Computed values

When the (112̄0) AmF₂O₂Rb surface [R3̄m, No. 166] (8.5 Å thin film) is calculated with LDA+U, the largest local magnetic moment (spin contribution) is 3.474 Bohr magnetons. When GaGeO₃ [P3̄1m, No. 162] is calculated with r2SCAN, the enthalpy of formation is -1.8 eV per atom. Measurements on undoped CdCu2Se4Sn (I-42m) find a band gap of 0.98 eV. We ran r2SCAN on tin-site scandium in stannite-type CdCu₂Se₄Sn (site fraction 1/4) and found that its calculated maximum gap around the Fermi energy is 0.260 eV and its calculated energy gap between occupied and unoccupied states is 0.000 eV. We ran r2SCAN on the (112̄0) Cd₂Hg₂SSe₃ surface [P3m1, No. 156] (10.7 Å thin film) and found that its mean nearest-neighbour distance is 2.576 Å, its distance between the top and bottom atomic planes of the slab is 9.093 Å and its shortest interatomic distance d_min is 2.442 Å. When Hf₃S₆Se₄Zr₂ [P3m1, No. 156] is calculated with DD-PBE0, the calculated maximum gap around the Fermi energy is 0.753 eV and the calculated energy gap between occupied and unoccupied states is 0.753 eV. When Ga₂In₃Se₂Te₃ [I4/mmm, No. 139] is calculated with optPBE-vdW, the density of states N(E) averaged over approximately EF ± 0.2 eV is 0.410 states/eV per atom. When the (100) B₂C₂Sr surface [I4/mcm, No. 140] (10.8 Å thin film) is calculated with HISS, the IP is 5.0 eV. When Ag2HgSnS2Se2 [P1] is calculated with HSE06, the average volume per atom is 27 Å³ per atom.